## AlTaNi2 (#123)
DFT (PBEsol) results
mean atomic volume: 12.8 Å³/atom

## A15 V3Pd, +1% [111] uniaxial strain
MEAM (force field) results
mean atomic volume: 14.4 Å³/atom
experiment: unstrained V3Pd (Pm-3n): volume 14.07 Å³/atom (diffraction)

## Ag6PNbS8 (#115)
r2SCAN meta-GGA results
mean atomic volume: 29.9 Å³/atom

## Nb3Ru5Cu4 (#47)
r2SCAN+rVV10 results
mean atomic volume: 13.7 Å³/atom

## layered perovskite Sr2Nb2O7 (#36), -2% [100] uniaxial strain
SevenNet-0 (machine-learned potential) results
mean atomic volume: 14.4 Å³/atom
experiment: unstrained Sr2Nb2O7 (Cmc21): volume 13.58 Å³/atom (diffraction)

## Cd7BeSeTe7 (#160)
r2SCAN meta-GGA results
mean atomic volume: 32.9 Å³/atom

## Ag2Li2TiS4 (I-42m), +1% uniaxial strain along [001]
DFT (PBEsol) results
mean atomic volume: 20.2 Å³/atom

## K2CaI4 (#139)
PET-MAD-S 1.6+D3(BJ) (machine-learned potential) results
mean atomic volume: 45.9 Å³/atom